At the vdW-DF level, orthorhombic N2 Ta1 W1(100) surface [Imm2] (slab thickness = 8.8 Å) shows a work function φ of 4.27 eV.
At the rSCAN level, phosphorus-site mercury in a sheet of Mg1 P2 S6 Sn1 (site fraction 1/6) shows a work function φ of 5.59 eV.
At the DFT (LDA) level, orthorhombic ordered NiGe0.5Si0.5(110) surface [Pmm2] (slab thickness = 6.9 Å) shows a work function φ of 4.81 eV.
At the DFT (LDA) level, monoclinic Al2 Cu1(001) surface [P2/m] (slab thickness = 13.2 Å) shows a work function φ of 4.34 eV.
At the PBE+D3 level, rock-salt indium mononitride(110) surface [Fm-3m] (slab thickness = 6.6 Å) shows a work function φ of 4.22 eV.
At the PBE+D2 level, rhombohedral Co1 Rh1(11-20) surface [R-3m] (slab thickness = 7.8 Å) shows a work function φ of 4.38 eV.
At the DFT (PBE) level, Li substituting for C in a sheet of C (3.12% Li) (remark: doubtful) shows a work function φ of 3.35 eV.
At the PBE+D3(BJ) level, a two-dimensional (2D) nanosheet of monoclinic molybdenum(IV) telluride [P2_1/m] (N = 3 layers) shows a work function φ of 4.46 eV. Measurements on MoTe2 (1T' (monoclinic), P21/m) find a work function of 4.5 eV (film, UPS).
At the DFT (PBE) level, rhombohedral Cd1 Co1 Te2(11-20) surface [R3m] (slab thickness = 6.4 Å) (remark: not the ground state) shows a work function φ of 4.91 eV.
According to DFT (PBEsol), tetragonal Co1 Cu1 Ni1 Ru1(100) surface [I-4m2] (slab thickness = 7.1 Å) has a work function φ of 5.08 eV.
According to PBE+D3(BJ), a two-dimensional (2D) nanosheet of orthorhombic Br1 P1 Pb1 Zr1 [Pmn2_1] (1 layer thick) has a work function φ of 4.22 eV.
At the DFT (PBEsol) level, hexagonal chromium monoselenide(11-20) surface [P6_3/mmc] (slab thickness = 3.7 Å) (remark: not the ground state) shows a work function φ of 4.20 eV.
According to DFT (PBEsol), the (001) surface of MnP-type MoAs [Pnma] (9.6 Å film) has a work function φ of 4.66 eV.
According to DFT (PBEsol), the (110) surface of HfCd [P4/nmm] (6.4 Å film) has a work function φ of 3.87 eV.
At the DFT (PBEsol) level, trigonal Au1 Cu1 Sn2(10-10) surface [P-3m1] (slab thickness = 11.0 Å) shows a work function φ of 4.41 eV.
At the PW91 level, dhcp metallic silver(0001) surface (slab thickness = 4.7 Å) shows a work function φ of 4.59 eV. As measured, Ag (fcc (A1), Fm-3m) has a work function of 4.5 eV.
At the AM05 level, the (100) surface of NiZrP2 [P4/nmm] (3.6 Å film) shows a work function φ of 4.24 eV.
At the DFT (PBE) level, trigonal Co1 Cu1 Pt1(11-20) surface [P3m1] (slab thickness = 6.6 Å) shows a work function φ of 4.69 eV.
At the DFT (r2SCAN) level, a thin film exposing the (0001) face of Au1 Mg3 (≈8 Å thick, Mg → Sc substitution at the outermost Mg sites) shows a work function φ of 2.37 eV.
At the PW91 level, hcp cobalt metal(0001) surface [P6_3/mmc] (slab thickness = 6.0 Å) shows a work function φ of 5.02 eV. Experiment gives it a work function of 5.1 eV (hcp, (0001) face, 300 K, photoemission).
According to RPBE, tetragonal Al3 As2 Bi1(100) surface [I-4m2] (slab thickness = 6.2 Å) has a work function φ of 4.30 eV.
According to WC, monoclinic Mo1 Ta1 W2(001) surface [C2/c] (slab thickness = 6.8 Å) has a work function φ of 4.54 eV.
According to PW91, carbon-site phosphorus (site 1 of 3) in a sheet of C3 Pb1 Si3 Sn1 (16.7% P substitution) (remark: doubtful) has a work function φ of 4.09 eV.
At the DFT (PBE) level, tetragonal ordered Ta0.2Nb0.8N(001) surface [I4/m] (slab thickness = 4.3 Å) shows a work function φ of 3.01 eV.
According to DFT (r2SCAN), a sheet of NbMoSe4 [Pmmn] (2 layers) has a work function φ of 5.67 eV.
At the DFT (LDA) level, the (001) surface of Ru2GeSi [P21] (9.5 Å film) shows a work function φ of 4.67 eV.
At the DFT (LDA) level, a (100) film of MnP (about 8 Å thick, with As for the outermost P) (remark: doubtful) shows a work function φ of 4.85 eV.
At the optB88-vdW level, orthorhombic ordered ZrSi0.5Ge0.5(010) surface [Pmn2_1] (slab thickness = 14.0 Å) shows a work function φ of 3.02 eV.
At the DFT (r2SCAN) level, hexagonal Cu3 Ga1(0001) surface [P6_3/mmc] (slab thickness = 8.5 Å) shows a work function φ of 4.81 eV.
At the PBE+D3(BJ) level, a two-dimensional (2D) nanosheet of monoclinic Se4 Sn1 Zr1 [P2/m] (N = 2 layers) shows a work function φ of 5.83 eV.
According to DFT (LDA), a thin film exposing the (001) face of titanium monosilicide (≈10 Å thick, Si → C substitution at the outermost Si sites) has a work function φ of 3.45 eV.
At the PBE+D3(BJ) level, a two-dimensional (2D) nanosheet of monoclinic S2 Se2 Sn1 Ti1 [Cm] (1 layer thick) (remark: doubtful) shows a work function φ of 5.81 eV.